Calculated properties

Compound, Symmetry, Case, Theory, Remark, Result, lab value
GaScInN3, I4mm, -, PW91, doubtful: it includes the strain energy of another functional's geometry, formation enthalpy -0.70 eV atom⁻¹, -
Heusler AlCu2Zr, "Fm-3m, cubic", -, PET-OMAD-S (machine-learned potential), -, formation enthalpy -0.37 eV atom⁻¹, -
rock-salt yttrium monosulfide, -, "+1.6% biaxial strain in the (001) plane, other dimensions held", LDA (VWN), -, DOS near EF (about ±0.2 eV) 0.453 states/eV per atom; mean Fermi velocity ⟨vF⟩ 8.714 10⁵ m/s, -
galena (PbS), Fm-3m, -1.5% biaxial strain in the (001) plane, DFT-r2SCAN, -, calculated density 7.650 g/cc; average nearest-neighbor distance 2.943 Å; minimum first-shell coordination distance d_min of S 2.943 Å; longest S bond length in the first coordination shell 2.999 Å; strain component in the direction normal to (001) 0.387 %, "unstrained PbS (cubic, Fm-3m): density = 7500 kg/m³, or 7.5 g/cm³ (299 K)"
InKSe2, "I4/mcm, tetragonal", -, DFT (LDA), -, directional harmonic mean hole mass ⟨1/mh*⟩⁻¹ 0.730 m₀; shear modulus (VRH average) 16.51 GPa; aggregate Young's modulus Y (VRH) 41.47 GPa; elastic tensor component C11 49.00 GPa; elastic tensor component C12 15.44 GPa, -
TaNaP2, "R-3m, rhombohedral", -, DFT-HSE06, -, calculated bandgap 0.00 eV, -
PbMg8Ge3, "Pm-3m, cubic", -, DFT-PBEsol, -, cell volume per atom 22.7 Å^3/atom, -
sphalerite zinc selenide, -, -2% biaxial strain in the (001) plane, MACE-MPA-0 (machine-learned potential), -, cell volume per atom 23.4 Å^3/atom, unstrained ZnSe (F-43m): volume = 22.76 Å³/atom (diffraction)
rock-salt NaF, Fm-3m, -, HSE06@PBE, -, calculated lowest direct bandgap 8.511 eV, band gap = 11.5 eV (approximate)
CsCl-type PdCa, "Pm-3m, cubic", -, DFT-r2SCAN, -, bulk modulus B 61 GPa, -
ZnBeS2, "P3m1, trigonal", -, DFT-PBE, -, directional harmonic mean hole mass ⟨1/mh*⟩⁻¹ 0.562 m₀; shear modulus (VRH average) 43.11 GPa; aggregate Young's modulus Y (VRH) 109.4 GPa; elastic tensor component C11 133.7 GPa; elastic tensor component C12 51.77 GPa, -
NaCuSi, P63/mmc, -, DFT (LDA), -, DOS near EF (about ±0.2 eV) 0.551 states/eV per atom, -